Simulation summary

formula	symmetry	system	method	calculated smallest direct gap [eV]	measured
cubic perovskite sodium niobate	-	-	DFT-PBE	2.406	NaNbO3 (Pbcm): smallest direct gap = 4.45 eV (295 K, spectroscopic ellipsometry)
MgO₂Zn	P3m1	+2% biaxial strain parallel to (0001)	revPBE	1.862	MgO2Zn (alloy, P63mc): band gap = 4.5 eV (film)
Al₃AsSb₂	P3m1	-	DFT-PBEsol	0.290	-
AlGa₄P₅	I4̄	-	DFT-PBE	2.118	-
half-Heusler PdSbY	-	-	DFT (LDA)	0.951	-
Mg₃O₄Zn	Pm3̄m	under uniaxial strain of +1.2% in the [111] direction	HSE06@PBE	5.061	-
PbSi5C6	P31m	-	PBE+D3(BJ)	2.645	-
C₅GeSi₄	I4̄m2	cell parameters taken from SnSi₄C₅	GFN1-xTB (tight binding)	2.315	-